DFT results

(10-11)-oriented BaSnN2 surface (#166) by DFT-r2SCAN → surface energy σ 0.40 J/m2
(130)-oriented SrSc2O4 surface (#63) by DFT-r2SCAN → valence band maximum below the vacuum level 4.66 eV
Ca3Cd(O2)4 (P2) by DFT-HSE06 → computed bandgap 4.38 eV
SrLu2O4 (Cmcm) by DFT-r2SCAN → formation energy -3.60 eV atom⁻¹
Li2MgPtTi2O8 (#96) by DFT-r2SCAN → elastic shear modulus 61 GPa, Young's modulus E 155 GPa
Ni2V4MoO15 (C2/m) by r²SCAN+U+rVV10 → formation energy -2.03 eV atom⁻¹
CaGeO3 perovskite (#62) by DFT-r2SCAN → mass density 5.15 g cm⁻³, decomposition energy ΔEd (compound minus competing phases) 65 meV atom⁻¹, E_coh per atom 5.37 eV atom⁻¹; vs observed: density 5.17 g/cm³ (perovskite)
Cu2AlBTe4 (#82) by DD-RSH-CAM with spin-orbit coupling → computed energy by which the lowest direct gap exceeds the band gap with the DD-RSH-CAM functional 0.25 eV
(10-10)-oriented Co2OsAl3 surface (#164) by DFT-r2SCAN → WF 4.42 eV
Sc12Co4IrSn (#71) by DFT-r2SCAN → mass density 5.14 g cm⁻³, decomposition energy ΔEd (compound minus competing phases) 2 meV atom⁻¹, E_coh per atom 4.72 eV atom⁻¹, density of states at the Fermi energy 0.55 per eV per atom
MgZnGa2Al2Te2Se6 (#35) by r²SCAN+rVV10 → formation energy -0.84 eV atom⁻¹
Ni5O8 (#166), V(Ni)× defect, Ni-rich limit by r²SCAN+U → formation energy 4.91 eV
Be2SnGe2As2Te (#115), V(Ge)× defect by r²SCAN+rVV10 → M_tot(with vacancy) − M_tot(pristine) 0.00 Bohr magnetons
V2Si4O13 (C2) by r²SCANh → net magnetization 0.00 μB/atom
LiHf2ZrS6 (P-31m) by DFT-r2SCAN → mass density 5.01 g cm⁻³, decomposition energy ΔEd (compound minus competing phases) 16 meV atom⁻¹, E_coh per atom 5.56 eV atom⁻¹, density of states at the Fermi energy 0.32 per eV per atom
Li3Ti3V5Co8Ge8 (R3m), (10-11) surface, no spin by DFT-r2SCAN → surface energy σ 1.98 J/m2
CoGaSn (#166) by DFT-r2SCAN → mass density 8.06 g cm⁻³, E_coh per atom 3.59 eV atom⁻¹, density of states at the Fermi energy 0.66 per eV per atom
Sc2TiO5 (#1) by DFT-r2SCAN → ε(0) 16.9
CsCuHfSe3 (Cmcm) by r²SCAN+rVV10 → formation energy -1.32 eV atom⁻¹
(001)-oriented NaBa7MnMo7O32 surface (#81) by HSE06, as a correction to r²SCAN+rVV10 (remark: from the mean of two faces 0.4 eV apart) → ionisation energy calculated with HSE06 8.11 eV, EA (HSE06, most stable surface) 5.54 eV
CdS2O6F2 (P-3) by r²SCAN+D4 → mean atomic volume 14.5 Å3/atom
Ba2Nb2O5N (#63) by DFT-r2SCAN → elastic shear modulus 72 GPa, Young's modulus E 184 GPa
GaN (#136) by DFT-r2SCAN → mean atomic volume 11.9 Å3/atom; vs observed: GaN (P63mc): volume 11.52 Å³/atom (diffraction)
WTe2 (#160) by r²SCAN+rVV10 → mass density 9.34 g cm⁻³, decomposition energy ΔEd (compound minus competing phases) 37 meV atom⁻¹, E_coh per atom 4.51 eV atom⁻¹; vs observed: WTe2 (Pmn21): density 9.43 g/cm³
K2HgB3CN2 (#5) by r²SCAN+rVV10 → mass density 3.36 g cm⁻³, decomposition energy ΔEd (compound minus competing phases) 54 meV atom⁻¹, E_coh per atom 5.03 eV atom⁻¹, density of states at the Fermi energy 0.29 per eV per atom
RbY3Te8 (#14) by r²SCAN+rVV10 → computed bandgap 0.41 eV
(011)-oriented BaVO3 surface (#1) by r²SCAN+U → Ead of NH3 on a metal(loid) cation -1.09 eV
RbSr3Nb8O16 (#11) by DFT-r2SCAN → formation energy -2.81 eV atom⁻¹
Ca5Pd2Au (#140) by DFT-r2SCAN → mass density 4.76 g cm⁻³, decomposition energy ΔEd (compound minus competing phases) -4 meV atom⁻¹, E_coh per atom 3.39 eV atom⁻¹, density of states at the Fermi energy 0.62 per eV per atom
(210)-oriented Ta3Ru8Al3Sn2 surface (#221) by r²SCAN+rVV10 → surface energy σ 3.04 J/m2
Ca3MgSi4O12 (#206) by DFT-r2SCAN → mass density 3.59 g cm⁻³, decomposition energy ΔEd (compound minus competing phases) 66 meV atom⁻¹, E_coh per atom 6.21 eV atom⁻¹
(001)-oriented Rb4Y2CdHfO8 surface (#64) by band alignment in G0W0 (on r²SCAN's bands) → E_vac − E_VBM (G0W0, lowest-energy surface) 2.33 eV, depth of the G0W0 quasiparticle conduction band edge below the vacuum level -2.67 eV